First-principles data

mBEEF gives cubic HgCa3F8 (space group #221) an average volume per atom of 14.2 A^3/atom.
r2SCAN+D3(BJ) predicts that trigonal SnGe2O6 (space group #162) has an average volume per atom of 10.0 A^3/atom.
DFT-PBEsol predicts that tetragonal Sn3CuBa (space group #107) ((100)-plane biaxial strain: -0.5%) has an average volume per atom of 25.9 A^3/atom.
PBEsol+D3(BJ) gives tetragonal Ga2Se3 (space group #109) an average volume per atom of 26.1 A^3/atom. Measurements on Ga2Se3 (Cc) find a volume of 24.56 Å³/atom (diffraction).
HSEsol gives orthorhombic Ti4N3 (space group #65) (uniaxial [010] strain of -0.75%) an average volume per atom of 10.3 A^3/atom.
PBEsol+D3(BJ) gives tetragonal TlRbCs2Cl4 (space group #139) (uniaxial [001] strain of -1%) an average volume per atom of 35.4 A^3/atom.
r2SCAN+rVV10 predicts that ZrTi3N4O2 (space group Cm) has an average volume per atom of 11.5 A^3/atom.
MS-PBEl predicts that orthorhombic Al3Ga2InSb6 (space group #25) has an average volume per atom of 30.6 A^3/atom.
DFT-PBEsol gives Ti5MoCo4 (space group P4/mmm) (+0.75% biaxial strain in the (110) plane) an average volume per atom of 13.3 A^3/atom.
vdW-DF2 gives monoclinic TiSTe (space group #12) an average volume per atom of 27.3 A^3/atom.
rev-vdW-DF2 gives orthorhombic ScZn3S4 (space group #65) an average volume per atom of 17.1 A^3/atom.
DFT-PBEsol gives Zn4Pb2Se4TeS (space group Cm) an average volume per atom of 26.9 A^3/atom.